Simulation summary

r²SCAN gives SrNiRh2Ga4 (R-3m, no. 166) a ρλ figure of merit along the worst transport axis of 63.2 ×10⁻¹⁶ Ω m². r²SCAN gives Ni3RhPd (P-1) (remark: metallic, and in good metals electrons carry most of the heat) a K/G of 2.41, a longitudinal speed of sound of 5.62 km/s, a transverse elastic wave velocity vt of 2.91 km/s, an average sound velocity of 3.25 km/s, a ΘD of 420 K and a minimum lattice thermal conductivity κ_min of 1.2 W/m-K. r²SCAN predicts that ordered Ta0.5Nb0.5IrSn (Pm, no. 6) has a mean net atomic charge of Ta from Bader analysis of 1.51 e, a mean net atomic charge of Nb from Bader analysis of 1.40 e, a mean net atomic charge of Ir from Bader analysis of -1.84 e and a mean net atomic charge of Sn from Bader analysis of 0.39 e. r2SCAN+rVV10 gives Tl3GdBr6 (P21/c, no. 14) a 6s orbital population per Tl atom (occupied states) of 2.0, a centre of gravity of the occupied Tl 6s states with respect to the top of the valence band of -3.35 eV, a 6p orbital population per Tl atom (occupied states) of 0.8, a 5d orbital population per Gd atom (occupied states) of 1.7, a 4f orbital population per Gd atom (occupied states) of 7.1 and a centre of gravity of the occupied Gd 4f states with respect to the top of the valence band of -4.13 eV. r2SCAN+rVV10 shifted to the HSE06 gap gives Be2(BO3)(OH)·H2O (P1, no. 1) a real part of the refractive index for E ∥ c at 589 nm of 1.49, a refractive index n along b* at 589 nm of 1.56 and a refractive index n along [100] at λ = 589 nm of 1.58. When Be2(BO3)(OH)(H2O) (berborite) is measured, the refractive index is 1.58 (at 589 nm, in the basal plane). When Be2BH3O5 (P3c1) is measured, the refractive index is 1.4884 (at 589 nm, along c). r²SCAN gives LaNi4Cu (Cmmm, no. 65) an absolute value of the nuclear quadrupole coupling constant of copper of 30.9 MHz and a highest ν_NQR(Cu) of 17.5 MHz. r²SCAN predicts that Rb3K2AgF6 (C2/m) has an effective mass of electrons of 0.61 m0. r²SCAN predicts that Mg2RhAu (P4/mmm, no. 123) (remark: metallic, and in good metals electrons carry most of the heat) has a κe (Wiedemann–Franz, 300 K) of 120 W/m-K, a K/G of 2.06, a longitudinal speed of sound of 4.50 km/s, a transverse elastic wave velocity vt of 2.44 km/s, an average sound velocity of 2.73 km/s, a ΘD of 323 K and a minimum lattice thermal conductivity κ_min of 0.82 W/m-K. r2SCAN+rVV10 gives CsLiPuSe3 (Cmcm, no. 63) an effective mass of electrons of 6.30 m0. r2SCAN+rVV10 predicts that Tb7FeI12 (R-3, no. 148) has a density of states effective mass for electrons of 2.7 m0, an electron effective density of states (Nc) at 300 K of 1.1e+20 per cm³, an energy offset of the next same-spin conduction band of 0.00 eV, an E_CBM(opposite spin) − E_CBM of 0.05 eV, an effective mass (holes) of 1.8 m0 and a density of states effective mass of holes of 2.1 m0. r2SCAN+U shifted to the HSE06 gap predicts that Ba4Ag2Mn2O2(AsO3)(AsO4)3 (P1) has a principal index of refraction at λ = 589 nm with vibration direction 4° from c of 1.90, a RI (λ = 589 nm, close to the ac-plane normal) of 1.97 and a 589 nm index of refraction with vibration direction approximately normal to (100) of 1.99. r²SCAN gives Ba2GdTaO6 (C2/m) an energy above the ground-state hull of 0.0 meV atom⁻¹, an atomization energy per atom of 6.74 eV/atom, a density ρ of 7.65 g/cm^3 and a formation energy per atom including spin-orbit coupling of -3.425 eV/atom.